Computed values

cubic BiInBa₂O₆ (Fm3̄m)
functional: mBJ
theoretical band gap: 0.79 eV

chalcopyrite zinc tin diarsenide, -0.5% biaxial strain in the (001) plane
functional: PET-MAD-S 1.6 (machine-learned potential)
remark: without LO-TO splitting
highest zone-center phonon frequency: 239 cm-1

orthorhombic InCu₄Pd (Cmmm)
functional: DFT (r2SCAN)
density of states within about 0.4 eV of the Fermi level: 0.331 states/eV per atom

magnesium metagermanate ilmenite
functional: hybrid DFT (HSE06)
volume: 9.7 Å³/atom
lab value: volume = 9.67 Å³/atom (diffraction)

CoPt2NiSi2 (R3m), -0.75% biaxial strain in the (0001) plane
functional: hybrid DFT (HSE06)
theoretical band gap: 0.00 eV

La6Al2CO (Fm-3m)
functional: DFT (r2SCAN)
density of states within about 0.4 eV of the Fermi level: 0.517 states/eV per atom
shear modulus (Hill average): 42.45 GPa
Young's modulus (Hill average): 104.6 GPa
highest zone-centre vibration of the computed cell: 389.5 cm⁻¹
Poisson's ratio (Hill average): 0.232
longitudinal speed of sound in a polycrystal: 4.642 km/s

BaBeAsH (P3m1)
functional: hybrid DFT (HSE06)
theoretical smallest direct gap: 2.807 eV
hole mass (harmonic mean over directions): 0.824 m_e

monoclinic Bi₃AuPt (P2₁/m), on the lattice of NiAuBi3
functional: HISS
density of states within about 0.2 eV of the Fermi level: 0.343 states/eV per atom